Calculated properties

monoclinic NaLi2Sc3N3Cl3 [Cm], under biaxial strain of +2.4% in the (010) plane
functional: DFT-PBEsol
remark: doubtful
hole effective mass (harmonic mean over directions): 4.034 mₑ

Sr3HfMn2O9 [P4mm], -0.75% biaxial strain in the (001) plane
functional: DFT-PBEsol
total magnetic moment per atom: 0.01 μB per atom

alpha-aluminium arsenate, -0.8% uniaxial strain parallel to [0001]
functional: PET-OMat-S (machine-learned potential)
atomic volume: 14.5 A^3/atom
measured: unstrained AlAsO4 (P3121): volume = 13.68 Å³/atom (diffraction)

rhombohedral GaInAsSb [R3m]
functional: DFT-PBEsol
theoretical VBM–CBM gap: 0.00 eV

In2AlGaSe2Te2, nanosheet
functional: SCAN
hole effective mass (harmonic mean over directions): 0.254 mₑ

Ta2PdS6 [C2/m]
functional: DFT-PBEsol
remark: doubtful: it includes the strain energy of another functional's geometry
ΔEf: -0.91 eV atom⁻¹

WReS2Se2 [Pm], +3% biaxial strain in the (001) plane
functional: PBE+D3(BJ)
average DOS within approximately ±0.4 eV of the Fermi level: 0.423 states/eV per atom
total energy per atom referenced to zero strain: 15.13 meV atom⁻¹
avg. in-plane stress (+ = tension): 4.427 GPa

monoclinic Al3As2PO12 [C2]
functional: DFT-PBE
shortest O nearest-neighbour distance: 1.538 Å
longest O–X distance (X = first-shell neighbor): 1.769 Å

tetragonal Mn2ZnAl [P4/mmm]
functional: DFT-PBEsol
average DOS within approximately ±0.2 eV of the Fermi level: 0.684 states/eV per atom
average band velocity magnitude at EF: 3.711 10⁵ m/s
DOS spin polarization near EF: -46.77 %
max. atomic spin moment ms: 2.456 μ_B

ZnO, sheet
functional: DFT-PBEsol
remark: without LO-TO splitting
maximum zone-center phonon frequency (no LO-TO splitting): 408 cm⁻¹

AlInSeTe2, nanosheet, in the SbInSeTe2 lattice
functional: DFT-PBEsol
remark: doubtful
average DOS within approximately ±0.2 eV of the Fermi level: 0.280 states/eV per atom

hexagonal HfVN2 [P-6m2]
functional: PET-OMat-S (machine-learned potential)
remark: without LO-TO splitting
maximum zone-center phonon frequency (no LO-TO splitting): 664 cm⁻¹

tetragonal Ni2PCl [P-4m2]
functional: DFT-PBE
atomic volume: 15.9 A^3/atom

rhombohedral silver antimony sulfide [R3m]
functional: vdW-DF
theoretical VBM–CBM gap: 1.24 eV
measured: AgSbS2 (phase not stated): band gap = 1.73 eV

CsCl-type lithium auride [Pm-3m]
functional: DFT-PBE
ΔEf: -0.54 eV atom⁻¹

tetragonal TlGaAl2Sb4 [P-4m2]
functional: DFT-PBE
Voigt–Reuss–Hill shear modulus: 23.55 GPa
Young's modulus (Voigt–Reuss–Hill average): 59.54 GPa
C11: 77.32 GPa
C12: 19.13 GPa
C13: 30.57 GPa
C33: 63.38 GPa

2H-gold, under biaxial strain of -0.8% in the (11-20) plane
functional: DFT-PBE
strain along the (11-20) plane normal: 1.510 %

Ga3AlP4 [Pmm2], -3% uniaxial strain along [001]
functional: DFT-PBE
atomic volume: 20.6 A^3/atom

cubic indium(I) oxide [Pn-3m]
functional: rVV10
atomic volume: 22.9 A^3/atom

CdHgZn2S4 [P3m1], at 8 GPa
functional: HSE06@PBE
theoretical smallest direct gap: 1.823 eV

tetragonal HfSnSi2O8 [I-4m2]
functional: PBE0@PBE
theoretical smallest direct gap: 5.523 eV

orthorhombic Sn2WMoSe8 [Imm2], +2.4% uniaxial strain parallel to [001]
functional: r2SCAN+rVV10
average DOS within approximately ±0.4 eV of the Fermi level: 0.186 states/eV per atom
total energy per atom referenced to zero strain: 5.029 meV atom⁻¹
axial stress under uniaxial loading (tensile positive): 3.025 GPa

TaNbO5 [Cmcm], at 2 GPa
functional: SevenNet-0 (machine-learned potential)
atomic volume: 19.2 A^3/atom

monoclinic Cr3Te4 [C2/m]
functional: DFT-PBE
lattice parameter a: 14.11 Å
cell length b: 4.000 Å
unit-cell edge length c: 6.971 Å
ρ: 6.387 g/cm3
mean distance to the closest neighbouring atom: 2.753 Å
conventional-cell β: 118.2 degrees
measured: a = 14.02, b = 3.94, c = 6.87 Å (monoclinic, powder XRD, on the paper's own axes)

HgBe7Te8 [Pm]
functional: DFT-r2SCAN
ΔEf: -0.39 eV atom⁻¹

monoclinic Si5GeN8 [Pm], under biaxial strain of -1.5% in the (001) plane
functional: DFT-PBE
atomic volume: 10.7 A^3/atom

cubic lanthanum hexaboride [Pm-3m]
functional: DFT-r2SCAN
average DOS within approximately ±0.2 eV of the Fermi level: 0.124 states/eV per atom

matlockite (PbFCl), under biaxial strain of -1.5% in the (001) plane
functional: DFT-PBE
lowest zone-center optical phonon frequency (negative if imaginary): 39.82 cm⁻¹
average high-frequency dielectric constant: 4.530
polarization-averaged long-wavelength refractive index: 2.128
birefringence (ne − no): -0.162
measured: unstrained PbFCl (P4/nmm): refractive index = 2.15 (single crystal, at 420 nm)

rhombohedral NiSnAs2 [R3m], -2% uniaxial strain parallel to [11-20]
functional: DFT-PBE
lattice parameter a: 3.998 Å
unit-cell edge length c: 20.59 Å
ρ: 5.808 g/cm3
mean distance to the closest neighbouring atom: 2.408 Å
shortest Ni nearest-neighbour distance: 2.318 Å
longest Ni–X distance (X = first-shell neighbor): 2.353 Å

rhombohedral Ti4Co7Ge3Si3 [R3m], under biaxial strain of -2% in the (0001) plane
functional: DFT (LDA)
remark: doubtful: the average over energy may be far from the value at the Fermi level itself, and can even change the other way
average DOS within approximately ±0.4 eV of the Fermi level: 0.729 states/eV per atom

L12 PdCu3, under biaxial strain of +2% in the (001) plane
functional: PET-OMat-S (machine-learned potential)
remark: without LO-TO splitting
maximum zone-center phonon frequency (no LO-TO splitting): 231 cm⁻¹

orthorhombic CuGaSSe [Pmm2], under biaxial strain of -1% in the (001) plane
functional: PET-OMAD-S+D3(BJ) (machine-learned potential)
total energy per atom referenced to zero strain: 1.095 meV atom⁻¹
avg. in-plane stress (+ = tension): -0.911 GPa